Simulation summary

Calculations on rock-salt SrS (Fm-3m) (at 4 GPa) with LDA yield a calculated minimum direct band gap of 2.508 eV. In experiments on SrS (NaCl type, Fm-3m) at ambient pressure, the smallest direct gap is 4.83 eV (single crystal, 2 K, direct gap at X point). Calculations on InAlN2 (I-42d) with LDA yield a calculated minimum direct band gap of 1.487 eV. Experiment gives Al0.5In0.5N (alloy, wurtzite, P63mc) an optical gap of 2.56 eV (film, sputtered on sapphire, degenerate n-type 10^20-10^21 cm-3, Burstein-Moss shifted). Calculations on Zn2SSe (P3m1) (-1.5% biaxial strain in (0001), no Poisson relaxation) with HSE06@PBE yield a calculated minimum direct band gap of 2.723 eV. With GW (G₀W₀@PBE), we obtain for zinc monoxide (F-43m) (+2.25% biaxial strain in (001), no Poisson relaxation) a calculated minimum direct band gap of 1.631 eV. When unstrained ZnO (zinc blende, F-43m) is measured, the band gap is 3.27 eV. With PBEsol, we obtain for SiC (P3m1) (+0.75% biaxial strain in the (0001) plane) a calculated minimum direct band gap of 2.220 eV. As measured, unstrained SiC (cubic, F-43m) has a smallest direct gap of 6.0 eV (300 K). With HSE06, we obtain for InAlP2 (P3m1) a calculated minimum direct band gap of 2.412 eV. In the lab, In0.5Al0.5P (zincblende random alloy, F-43m) shows a smallest direct gap of 2.6 eV (film, low-temperature optical absorption). Calculations on cubic sodium monosulfide (at p = 4 GPa) with LDA (VWN) yield a calculated minimum direct band gap of 2.684 eV. Calculations on KYS2 (R-3m) with HSE06@PBE yield a calculated minimum direct band gap of 4.120 eV. Calculations on K4ZnAs2 (R-3m) (+2% biaxial strain in (0001), no Poisson relaxation) with HSE06@PBE yield a calculated minimum direct band gap of 1.366 eV. With HSE06, we obtain for ScGaN2 (P3m1) (+3% biaxial strain in the (0001) plane, other dimensions held) a calculated minimum direct band gap of 2.896 eV. With PBE+D3(BJ), we obtain for AlBP2 (P-4m2) (at p = 20 GPa) (remark: doubtful: the gap is so narrow that the bands may be crossed or inverted) a calculated minimum direct band gap of 0.375 eV. With GW (G₀W₀@PBE), we obtain for zinc-blende ZnS a calculated minimum direct band gap of 3.365 eV. In experiments on it, the band gap is 3.8 eV (zincblende, direct). Calculations on CaZn2P2 (P-3m1) (at p = 5 GPa) with HSE06@PBE yield a calculated minimum direct band gap of 2.069 eV. Calculations on InAl2P2As (I-4m2) (-3% equibiaxial strain in (001)) with revTPSS yield a calculated minimum direct band gap of 1.897 eV. With HSE06, we obtain for In3P2Sb (I-4m2) a calculated minimum direct band gap of 0.689 eV. With GW (G₀W₀@PBE), we obtain for BN (P63/mmc) a calculated minimum direct band gap of 5.993 eV. In experiments on BN (hexagonal (layered), P63/mmc), the smallest direct gap is 6.42 eV (film, 300 K, photocurrent excitation spectroscopy). Calculations on YScN2 (P3m1) with HSE06 yield a calculated minimum direct band gap of 2.863 eV. Calculations on lanthanum sulfofluoride (P4/nmm) (+3% biaxial strain in (001), no Poisson relaxation) with PBE0@PBE yield a calculated minimum direct band gap of 3.412 eV. Measurements on unstrained LaSF (P4/nmm) find a band gap of 2.71 eV (powder, diffuse reflectance). Calculations on InBN2 (P-4m2) with GW (G₀W₀@PBE) yield a calculated minimum direct band gap of 1.544 eV. With GW (G₀W₀@PBE), we obtain for SnGeSi4 (I-4m2) a calculated minimum direct band gap of 0.762 eV. With PBE, we obtain for In2AlP2Sb (I-4m2) a calculated minimum direct band gap of 0.403 eV. Calculations on antifluorite dilithium selenide (-2% strain applied along the [111] axis) with GW (G₀W₀@PBE) yield a calculated minimum direct band gap of 5.063 eV. With PBE0@PBE, we obtain for calcium dicarbide-I (uniaxial ε_[110] = +3%, ε⊥ = 0) a calculated minimum direct band gap of 4.526 eV. Calculations on MgZnSSe (P3m1) with LDA (VWN) yield a calculated minimum direct band gap of 1.517 eV.